Calculations on LiAl2O4H in R-3m with HSE yield a calculated smallest direct gap of 8.22 eV. Calculations on MgGe$_{4}$Te$_{5}$ in R-3m, No. 166 with HSE yield a calculated smallest direct gap of 0.75 eV. Calculations on mercury(II) sulfide in Pnma, No. 62 with HSE yield a calculated smallest direct gap of 2.99 eV. Experimentally, HgS (red HgS, P3121) has a band gap of 2.1 eV. Calculations on Ba$_{2}$OsO$_{6}$ in Fm-3m, No. 225 with HSE yield a calculated smallest direct gap of 2.28 eV and a bandgap calculated with spin–orbit coupling (SOC) of 2.20 eV. With r²SCAN+U, we obtain for bismuth pyrotitanate in Ima2, No. 46 a calculated smallest direct gap of 3.13 eV. In the lab, Bi2Ti2O7 (Fd-3m) shows a band gap of 3.0 eV. With HSE, we obtain for AgAs$_{2}$ in Pca2$_{1}$, No. 29 a calculated smallest direct gap of 1.08 eV, a density of 6.09 g cm⁻³ and an energy relative to the most stable decomposition products of 16 meV/atom. With HSE, we obtain for ZnTlAlSiAs$_{4}$ in I-4, No. 82 a calculated smallest direct gap of 1.43 eV. With HSE, we obtain for cadmium carbodiimide in R-3m, No. 166 a calculated smallest direct gap of 3.68 eV, a density of 4.75 g cm⁻³ and an energy relative to the most stable decomposition products of 99 meV/atom. Calculations on CsCuGeSe$_{3}$ in Fddd, No. 70 with HSE yield a calculated smallest direct gap of 1.90 eV, a density of 3.82 g cm⁻³ and an energy relative to the most stable decomposition products of 51 meV/atom. With HSE, we obtain for vanadium dioxide fluoride in Pnma, No. 62 a calculated smallest direct gap of 4.33 eV. With r²SCAN+rVV10, we obtain for LiNb$_{3}$SbBr$_{3}$Cl$_{4}$ in P3m1, No. 156 a calculated smallest direct gap of 0.46 eV. Calculations on magnesium dihydride in P-31m, No. 162 with HSE yield a calculated smallest direct gap of 5.87 eV, a density of 1.45 g cm⁻³ and an energy relative to the most stable decomposition products of 32 meV/atom. Experiment gives MgH2 (P42/mnm) a density of 1.4 g/cm³. With HSE, we obtain for Ba$_{3}$MgTe$_{2}$S$_{3}$ in P6$_{3}$/m, No. 176 a calculated smallest direct gap of 1.39 eV. Calculations on barium platinate in P6$_{3}$cm, No. 185 with HSE yield a calculated smallest direct gap of 3.76 eV. With HSE, we obtain for BAsO3 in Cc a calculated smallest direct gap of 6.37 eV. Calculations on FrPbAt$_{3}$ in R-3c, No. 167 with HSE yield a calculated smallest direct gap of 1.69 eV. With HSE, we obtain for tin(IV) oxide in Pnma, No. 62 a calculated smallest direct gap of 3.37 eV and a density of 6.31 g cm⁻³. In the lab, SnO2 (P42/mnm) shows a band gap of 3.6 eV (300 K, optical). In the lab, SnO2 (cassiterite, P42/mnm) shows a density of 6.99 g/cm³ (pure material). With HSE, we obtain for Ba$_{4}$AlTaO$_{8}$ in P2$_{1}$/c, No. 14 a calculated smallest direct gap of 5.02 eV and a bandgap calculated with spin–orbit coupling (SOC) of 5.00 eV. With HSE, we obtain for Cd$_{2}$SnGeO$_{6}$ in R3, No. 146 a calculated smallest direct gap of 3.12 eV, a density of 7.01 g cm⁻³ and an energy relative to the most stable decomposition products of 42 meV/atom. Calculations on wolframite-type manganese(II) molybdate with r²SCAN+U yield a calculated smallest direct gap of 1.92 eV. Calculations on LaSiP2F in Pca21 with HSE yield a calculated smallest direct gap of 1.30 eV. Calculations on Pt3Hf3Re8Se12S16 in P-1 with HSE yield a calculated smallest direct gap of 1.22 eV. Calculations on BiAlMoO$_{6}$ in Pna2$_{1}$, No. 33 with r²SCAN+U yield a calculated smallest direct gap of 2.22 eV. Calculations on SrMgZnN$_{2}$ in C2/m, No. 12 with HSE yield a calculated smallest direct gap of 1.83 eV.